Computed values

Crystal & Symmetry & Case & Theory & Remark & Highest phonon wavenumber at q = 0 (without LO–TO splitting) [1/cm] & measured \\
\hline
Nb5Fe & P4/mmm, tetragonal & - & MEAM (force field) & without LO-TO splitting & 218 & - \\
BaMgAsH & P4/nmm & - & GGA-PBEsol & without LO-TO splitting & 807 & - \\
Cu2SiS3 & Cmc2_1, orthorhombic & ε_biax = -2% in the (001) plane & HSE06 & without LO-TO splitting & 588 & - \\
ScRuGa5 & P4/mmm, tetragonal & - & HISS & without LO-TO splitting & 286 & - \\
Mg3HgTe4 & P-43m & at 2 GPa & GGA-PBEsol & without LO-TO splitting & 280 & - \\
delafossite copper indium oxide & R-3m, rhombohedral & shear strain of +2.4% between the [11-20] and [1-100] directions & r²SCAN & without LO-TO splitting & 672 & unstrained CuInO2 (3-layer polytype, R-3m): highest zone-centre phonon = 678 cm⁻¹ (powder, Raman) \\
Ga3BN2P2 & P3m1, trigonal & - & HSE06 & without LO-TO splitting & 897 & - \\
AuGaSe2 & P42/m & - & LDA & without LO-TO splitting & 292 & - \\
sodium zinc arsenate & I-4, tetragonal & - & PET-OMat-S+D3(BJ) (machine-learned potential) & without LO-TO splitting & 791 & - \\
Sc4HfTiIr6 & C2/m & -0.5% biaxial strain in the (100) plane & r²SCAN & without LO-TO splitting & 297 & - \\
CuIn & P6_3/mmc, hexagonal & uniaxial ε_[1-100] = +3%, ε⊥ = 0 & r²SCAN & without LO-TO splitting & 232 & - \\
HfNb4 & R-3m, rhombohedral & with the lattice vectors of TiNb4 & HSE12 & without LO-TO splitting & 203 & - \\
L12 Pt3Ag & Pm-3m & +1.6% uniaxial strain along [001] & GGA-PBEsol & without LO-TO splitting & 205 & - \\
vanadium(V) oxide & P-1, triclinic & [100] axis strained uniaxially by +2% & HSE06+D3(BJ) & without LO-TO splitting & 1107 & unstrained V2O5 (Pmmn): highest zone-centre phonon = 992 cm⁻¹ (Raman spectroscopy) \\
CaPt3P & P4mm, tetragonal & - & PET-MAD-S 1.6 (machine-learned potential) & without LO-TO splitting & 431 & - \\
K2RuZnC6N6 & Fm-3m, cubic & - & GGA-PBEsol & without LO-TO splitting & 2199 & - \\
PdPb2 & I4/mcm & on the lattice of PdIn2 & r²SCAN & without LO-TO splitting & 193 & - \\
Zr2TiAu & P4/mmm, tetragonal & ε_biax = +0.8% in the (100) plane & PET-OMat-S (machine-learned potential) & without LO-TO splitting & 237 & - \\
RhCu2 & P-62m, hexagonal & - & MACE-MPA-0 (machine-learned potential) & without LO-TO splitting & 227 & - \\
MgZnGeS4 & I-4, tetragonal & [110] axis strained uniaxially by -1.2% & GGA-PBEsol & without LO-TO splitting & 386 & - \\
Sr2AuO2Br & R-3m, rhombohedral & - & MACE-MPA-0 (machine-learned potential) & without LO-TO splitting & 475 & - \\
Nb5Ni & Cmmm, orthorhombic & ε_biax = +1% in the (001) plane & GGA-PBEsol & without LO-TO splitting & 252 & - \\
D022 titanium trialuminide & I4/mmm, tetragonal & - & GGA-PBEsol & without LO-TO splitting & 350 & - \\
Ga7AlN5As3 & P3m1, trigonal & ε_biax = -4.5% in the (0001) plane & GGA-PBEsol & without LO-TO splitting & 624 & - \\